First-principles data

When a (010)-oriented PdPt₂Co₃O₆ surface (No. 12) (slab thickness = 4.2 Å) is calculated with LDA, the calculated bandgap is 0.00 eV.

When a F-for-O substitution (F_{O}) in zircon-type yttrium(III) phosphate (1-in-24 replacement) is calculated with PBEsol, the ΔE_sub is 2.19 eV.

We ran PBE on a neutral Zn vacancy (V_{Zn}) (site 1 of 3) in ordered Mg₀.₂₅Zn₀.₇₅O (No. 156) (32-atom supercell) and found that its average outward relaxation of the first-neighbor shell around the defect is 0.188 angstrom and its largest displacement of a host atom is 0.295 angstrom.

We ran r2SCAN on Cd substituting for In (site 2 of 2) in In2Ga3AlSb6 (P3m1) (1 in 6) (remark: doubtful: two programs disagree under PBEsol) and found that its cell parameter along the c axis is 22.07 angstrom.

When ordered MoS₁.₅Se₀.₅ (No. 187) is calculated with rev-vdW-DF2, the unit-cell parameter a is 3.199 angstrom and the cell parameter along the c axis is 25.01 angstrom.

When an atomically thin sheet of alpha-germanium(II) selenide (layer count 1) is calculated with rev-vdW-DF2, the E_vac − E_VBM is 4.67 eV. When GeSe (orthorhombic (GeS-type, Pnma)) is measured, the ionisation energy is 5.47 eV (photoemission).

When YScTaNbO₈ (No. 3) is calculated with PBEsol, the static relative permittivity is 27.5.

When a (101̄0)-oriented ZrTi₂N₃ surface (No. 164) (slab thickness = 5.3 Å) is calculated with PBEsol, the mean nearest-neighbor separation is 1.944 angstrom, the slab thickness between the outermost nuclei is 4.148 angstrom and the closest atom–atom distance is 1.905 angstrom.

When a neutral H interstitial defect (Hᵢ) in rutile hafnium(IV) oxide (No. 136) (24-atom supercell) is calculated with PBEsol, the largest displacement of a host atom is 0.352 angstrom.

When a (001)-oriented chromous fluoride surface (No. 14) (slab thickness = 11.8 Å) is calculated with PBE, the max. atomic spin moment ms is 3.866 Bohr magnetons.

We ran HSE06 on an atomically thin sheet of Sc₃BiSb₄Se₄Te₈ (remark: doubtful) and found that its E_vac − E_CBM is 4.34 eV.

When Zn₂SO (No. 115) is calculated with r2SCAN (remark: doubtful: it includes the strain energy of another functional's geometry), the E_mix (ref. ZnO and ZnS, both F4̄3m) is 107.5 meV/atom.

We ran PBE+rVV10L on a sheet of Sn3S2Se4 (C2/m) (2 layers) and found that its calculated bandgap is 0.74 eV.

We ran LDA on a neutral Pt vacancy (V_{Pt}) in a sheet of SnPtSe₄ (-2% in-plane biaxial strain, 36-atom supercell) and found that its calculated widest gap in the density of states around EF is 0.609 eV and its calculated energy gap between occupied and unoccupied states is 0.000 eV.

When the (110) surface of stishovite (SiO2) (P42/mnm) (5.9 Å film) is calculated with LDA, the E_vac − E_VBM is 8.41 eV. Experimentally, SiO2 (amorphous) has an ionisation energy of 9.4 eV.

We ran MACE-MPA-0 (machine-learned potential) on neutral Al on the Nb site (Al_{Nb}) in aluminum orthoniobate (No. 119) (30-atom simulation cell, with respect to the elemental phases) and found that its defect formation enthalpy ΔHf is 2.39 eV.

When Ta₂NbSi₆ (No. 21) is calculated with revTPSS (remark: doubtful: it includes the strain energy of another functional's geometry), the E_mix (ref. TaSi₂ and NbSi₂, both P6222) is -0.844 meV/atom.

We ran PBEsol on MgZn3Ge4Te12 (Pm) and found that its heat of formation is -0.10 eV/atom.

We ran PBE on neutral Ta on the Sc site (Ta_{Sc}) in ScTaC₂ (No. 166) (28-atom supercell) and found that its density of states within about 0.4 eV of the Fermi energy is 0.180 states/eV per atom.

We ran r2SCAN on Au8Pb3Ge (P-4m2) (remark: doubtful: the k-mesh, or the interpolation on it, may be too coarse) and found that its mean nearest-neighbor separation is 2.948 angstrom, its unit-cell parameter a is 5.652 angstrom and its cell parameter along the c axis is 7.950 angstrom.

When neutral Cu on the As site (Cu_{As}) in EuCuAs (No. 194) (24-atom supercell) is calculated with r2SCAN, the total magnetization of the cell is 56.57 Bohr magnetons and the max. atomic spin moment ms is 6.497 Bohr magnetons.

When a (112̄0)-oriented CdZnSeTe surface (No. 160) (slab thickness = 15.3 Å) is calculated with revPBE+D3 (remark: doubtful: it includes the strain energy of another functional's geometry), the surface energy γ is 0.48 J m⁻².

We ran r2SCAN on the (010) surface of GaAl2P2As (Imm2) (5.9 Å film) and found that its mean nearest-neighbor separation is 2.363 angstrom, its slab thickness between the outermost nuclei is 4.482 angstrom and its closest atom–atom distance is 2.325 angstrom.

We ran r2SCAN on a neutral native Hf interstitial (Hfᵢ) in ThHf₂O₆ (No. 162) (27-atom supercell) (remark: doubtful) and found that its max. atomic spin moment ms is 0.352 Bohr magnetons.

We ran r2SCAN on Ga5PAs4 (Cm) and found that its unit-cell parameter a is 6.883 angstrom, its b lattice parameter is 19.88 angstrom and its cell parameter along the c axis is 3.974 angstrom.

When an atomically thin sheet of 2H-tungsten(IV) telluride (No. 194) (N = 2 layers) is calculated with r2SCAN, the calculated bandgap is 1.14 eV. Experimentally, WTe2 (1T', 6-layer polytype) has a band gap of 0.06 eV (quantum spin Hall monolayer on bilayer graphene/6H-SiC, ARPES).

When a sheet of NbSnS4 (P2/m) (1 layer) is calculated with PET-MAD-S 1.6 (machine-learned potential) (remark: doubtful: it includes the strain energy of another functional's geometry), the heat of formation is -0.79 eV/atom.

When hcp rhenium is calculated with PBEsol, the cell volume per atom is 14.5 A^3/atom. Experiment gives it a volume of 14.71 Å³/atom (diffraction).

When a (112̄0)-oriented ordered In₀.₅Al₀.₅Sb surface (No. 156) (slab thickness = 6.7 Å) is calculated with PBEsol, the calculated smallest direct gap is 0.903 eV.

When MnCoBi₃Sb (No. 6) is calculated with SevenNet-l3i5 (machine-learned potential) (remark: doubtful: it relaxed to a cell whose proportions differ from the given one's by over 8%), the compression modulus is 61 GPa.

We ran LDA on MnCoSi (Pnma) and found that its unit-cell parameter a is 5.512 angstrom, its b lattice parameter is 3.548 angstrom, its cell parameter along the c axis is 6.671 angstrom, its density is 7.228 g/cc, its mean nearest-neighbor separation is 2.270 angstrom and its closest atom–atom distance is 2.201 angstrom. When it is measured, a = 5.857, b = 3.688, c = 6.856 Å (diffraction, on the paper's own axes).

We ran PBEsol on Zr₂CSn MAX phase (No. 194) and found that its density of states within about 0.4 eV of the Fermi energy is 0.382 states/eV per atom.